Computed values

When V2YLaO8 (I-4m2) is calculated with HSE06, the atomic volume is 14.2 Å³ per atom.

When TlSbO3 (R-3) is calculated with rev-vdW-DF2, the atomic volume is 18.1 Å³ per atom. As measured, TlSbO3 (P6322) has a volume of 17.40 Å³/atom (diffraction).

We ran r²SCAN on Sc5SbSe4 (R-3m) and found that its atomic volume is 21.3 Å³ per atom.

We ran r2SCAN+U on Cu2CaO3 (Pmmn) and found that its atomic volume is 12.1 Å³ per atom.

When FeBaF4 (Cmc21) is calculated with HSE06, the atomic volume is 15.6 Å³ per atom. In the lab, FeBaF4 (Cmc21) shows a volume of 15.33 Å³/atom (diffraction).

We ran r²SCAN on SrRhCd2 (Cmcm) and found that its atomic volume is 23.7 Å³ per atom.

When Rb2Ce3O6 (C2/m) is calculated with r²SCAN, the atomic volume is 20.5 Å³ per atom.

We ran r²SCAN on PrAsO4 (I41/amd) and found that its atomic volume is 14.6 Å³ per atom.

We ran r²SCAN on Hf8RuTe6 (Pmmn) and found that its atomic volume is 25.3 Å³ per atom.

We ran r²SCAN on MnH6C2P2O6 (P-1) and found that its atomic volume is 9.6 Å³ per atom. Measurements on MnH6C2P2O6 (P-1) find a volume of 9.61 Å³/atom (298 K, diffraction).

We ran HSE06 on In2BaTe4 (Cccm) and found that its atomic volume is 38.8 Å³ per atom.

We ran r²SCAN on ZnMg2Te3 (Cmc21) and found that its atomic volume is 32.0 Å³ per atom.

When CrAl3Mg2S8 (R-3m) is calculated with r²SCAN, the atomic volume is 18.8 Å³ per atom.

When NaRbS (P4/nmm) is calculated with r2SCAN+rVV10, the atomic volume is 27.2 Å³ per atom. Experiment gives it a volume of 27.78 Å³/atom (diffraction).

When L21 FeRu2Si is calculated with PBEsol, the atomic volume is 12.4 Å³ per atom.

We ran r2SCAN+rVV10 on Ag4BaTe3 (Cmcm) and found that its atomic volume is 27.7 Å³ per atom.

When LiGeSbSe3 (P3m1) is calculated with r2SCAN+rVV10, the atomic volume is 22.8 Å³ per atom.

We ran r²SCAN on Al3RhTb2 (P63/mmc) and found that its atomic volume is 19.2 Å³ per atom.

We ran r2SCAN+D3 on Rb2Te2 (P-62m) and found that its atomic volume is 46.8 Å³ per atom.

When arsenopyrite-type RuSbTe (P21/c) is calculated with r²SCAN, the atomic volume is 22.3 Å³ per atom.

When V2Ti2O7 (P-1) is calculated with r²SCAN, the atomic volume is 10.4 Å³ per atom.

We ran r2SCAN+rVV10 on Sc4Sb3 (I-43d) and found that its atomic volume is 23.4 Å³ per atom.

When Ta2BC (Cmcm) is calculated with r²SCAN, the atomic volume is 11.3 Å³ per atom.

We ran r2SCAN+D4 on C2Cl4F2 (C2/m) and found that its atomic volume is 19.6 Å³ per atom.

When V4SrO9 (P4/n) is calculated with r2SCAN+U, the atomic volume is 13.3 Å³ per atom. In the lab, V4SrO9 (P4/n) shows a volume of 13.19 Å³/atom (diffraction).

When AlZnAsSe (R3m) is calculated with r²SCAN, the atomic volume is 22.8 Å³ per atom.

When RaCaDy4O8 (Pmc21) is calculated with PBE0, the atomic volume is 15.1 Å³ per atom.

When Y2CTe (P63/mmc) is calculated with r2SCAN+rVV10, the atomic volume is 22.3 Å³ per atom.

When ZnCr2O4 (Fd-3m) is calculated with r²SCAN, the atomic volume is 10.3 Å³ per atom. In the lab, it shows a volume of 10.32 Å³/atom (298 K, diffraction).

When SnAlLiS4 (Imma) is calculated with rev-vdW-DF2, the atomic volume is 19.8 Å³ per atom.

When Rh6ScGe4 (P-6m2) is calculated with r²SCAN, the atomic volume is 15.1 Å³ per atom.

We ran r²SCAN on Mn5V3Ti4 (Amm2) and found that its atomic volume is 14.2 Å³ per atom.